Task: estimate the r²SCAN result for rhombohedral GaAuO2 in R-3m (at 15 GPa).
Answer: cell volume per atom 11.2 Å3/atom

Q: What does GGA-PBEsol give for trigonal potassium indium tungstate in P-3m1?
A: The elastic constant C44 is 11.13 GPa, the highest zone-center phonon frequency of the computed cell is 998.1 1/cm, the VRH Poisson's ratio is 0.282, the longitudinal sound velocity vl (polycrystalline) is 3.254 km s⁻¹, the polycrystalline shear wave velocity is 1.792 km s⁻¹ and the Debye temperature from elastic constants is 227.2 K.

Q: What does vdW-DF3-opt1 give for trigonal Sn2Pt2Rh in P-3m1?
A: The E_f is -0.31 eV/atom.

Task: estimate the HSE result for tetragonal YLa2Al in P4/mmm (on the lattice of MgLa2Y) (remark: without LO-TO splitting).
Answer: highest-frequency Γ mode without LO–TO splitting 147 1/cm

Q: What does GGA-PBEsol give for tetragonal CsIF in I4/mmm?
A: The bulk modulus is 18 GPa.

Task: estimate the MACE-MPA-0 (machine-learned potential) result for InBiS3 in Pnma.
Answer: Voigt–Reuss–Hill shear modulus 13.48 GPa, VRH-averaged elastic modulus E 32.99 GPa, highest zone-center phonon frequency of the computed cell 317.1 1/cm, VRH Poisson's ratio 0.224, longitudinal sound velocity vl (polycrystalline) 2.604 km s⁻¹ and polycrystalline shear wave velocity 1.554 km s⁻¹

Q: What does GW (G0W0@r²SCAN) give for cubic barium fluoride (+1.6% biaxial strain in the (110) plane)?
A: The calculated minimum vertical band gap is 9.853 eV.
As measured, unstrained BaF2 (fluorite, Fm-3m) has a smallest direct gap of 11.0 eV (single crystal, Γ15-Γ1 interband transition, above exciton peak, reflection spectra).

Task: estimate the MS-B86bl result for tetragonal AuSc2Hf in P4/mmm.
Answer: D(E) averaged from about 0.2 eV below to about 0.2 eV above EF 0.928 states/eV per atom and mean Fermi velocity ⟨vF⟩ 3.055 10⁵ m/s

Task: estimate the PET-OMAD-S (machine-learned potential) result for A-lanthana (remark: doubtful: it relaxed to a cell whose proportions differ from the given one's by over 8%).
Answer: elastic constant C44 79.30 GPa, VRH Poisson's ratio 0.238, longitudinal sound velocity vl (polycrystalline) 6.327 km s⁻¹, polycrystalline shear wave velocity 3.707 km s⁻¹ and Debye temperature from elastic constants 487.3 K
Experiment gives La2O3 (P-3m1) a Debye temperature of 433 K.

Q: What does PET-MAD-S 1.6 (machine-learned potential) give for monoclinic Ta2ZrB in C2/m?
A: The cell volume per atom is 17.0 Å3/atom.

Task: estimate the DFT-LDA result for trigonal Zn2BeCdS4 in P3m1.
Answer: E_f -0.86 eV/atom

Task: estimate the r²SCAN result for rhombohedral dititanium nitride in R-3m (at 8 GPa).
Answer: cell volume per atom 12.0 Å3/atom
In experiments on Ti2N (I41/amd) at ambient pressure, the volume is 12.58 Å³/atom (diffraction).

Task: estimate the GGA-PBEsol result for orthorhombic ordered PbGe0.5Si3.5 in Imm2 (on the lattice of Sn2GeSi7).
Answer: D(E) averaged from about 0.2 eV below to about 0.2 eV above EF 0.090 states/eV per atom

Q: What does GGA-PBEsol give for Lu2TeS in R3m?
A: The minimum optical phonon frequency ω_min at the Γ point (imaginary modes negative) is 104.9 1/cm.

Task: estimate the r²SCAN result for tetragonal RhCoZr2 in P4/mmm.
Answer: cell volume per atom 17.1 Å3/atom

Q: What does revTPSS give for hexagonal AgPt in P63/mmc?
A: The D(E) averaged from about 0.2 eV below to about 0.2 eV above EF is 0.405 states/eV per atom and the mean Fermi velocity ⟨vF⟩ is 8.396 10⁵ m/s.

Q: What does WC give for YGe2 in P21/m (remark: doubtful)?
A: The D(E) averaged from about 0.4 eV below to about 0.4 eV above EF is 0.412 states/eV per atom.

Q: What does rigid-ion Morse (force field) give for rutile germania in P42/mnm (+0.8% uniaxial strain along [001])?
A: The E(ε) − E(0) is 0.849 meV/atom and the uniaxial stress σ (positive in tension) is 3.609 GPa.

Task: estimate the PET-OMat-S+D3(BJ) (machine-learned potential) result for orthorhombic NiTiGe in Pnma (-0.75% biaxial strain in the (001) plane).
Answer: minimum optical phonon frequency ω_min at the Γ point (imaginary modes negative) 104.5 1/cm

Task: estimate the DFT-LDA result for trigonal Mo5S2Se6Te2 in P3m1.
Answer: calculated band gap 0.00 eV

Task: estimate the DFT-LDA result for NbBTe in R-3m.
Answer: cell volume per atom 16.3 Å3/atom

Task: estimate the GGA-PBEsol result for trigonal ordered In0.25Al0.75N in P3m1.
Answer: cell volume per atom 11.7 Å3/atom

Q: What does r²SCAN give for hexagonal Al6Ga2Co in P-62m?
A: The D(E) averaged from about 0.2 eV below to about 0.2 eV above EF is 0.245 states/eV per atom.

Q: What does SevenNet-0 (machine-learned potential) give for orthorhombic GaHf2In3Pd6 in Cmmm?
A: The highest zone-center phonon frequency of the computed cell is 167.4 1/cm and the alloy formation enthalpy from the P4/mmm parent compounds Pd2InHf and Pd2InGa is -6.407 meV/atom.

Task: estimate the GGA-PBEsol result for trigonal V3Ta2HfC3 in P3m1 (remark: without LO-TO splitting).
Answer: highest-frequency Γ mode without LO–TO splitting 665 1/cm

Task: estimate the HSEsol result for W3Pt in P2/m.
Answer: calculated band gap 0.00 eV

Q: What does optB88-vdW give for hexagonal PdNbGe in P-62m?
A: The cell volume per atom is 16.3 Å3/atom.

Q: What does rSCAN give for cubic AlIrOsTi in F-43m?
A: The cell volume per atom is 14.0 Å3/atom.

Q: What does r²SCAN+D3(BJ)-ATM give for MgCuAl in Imma (at 5 GPa)?
A: The cell volume per atom is 14.6 Å3/atom.

Task: estimate the HSE result for monoclinic MoSrF6 in C2/m (+1.5% biaxial strain in the (100) plane) (remark: doubtful).
Answer: calculated band gap 2.18 eV

Task: estimate the SevenNet-0 (machine-learned potential) result for hexagonal SnTiScN in P-6m2 (remark: without LO-TO splitting).
Answer: highest-frequency Γ mode without LO–TO splitting 406 1/cm

Task: estimate the DFT-LDA result for tetragonal Zn2RhScLa2 in I4/mmm (remark: doubtful: it includes the strain energy of another functional's geometry).
Answer: alloy formation enthalpy from the P4/mmm parent compounds Sc3RhZn2 and La3RhZn2 67.33 meV/atom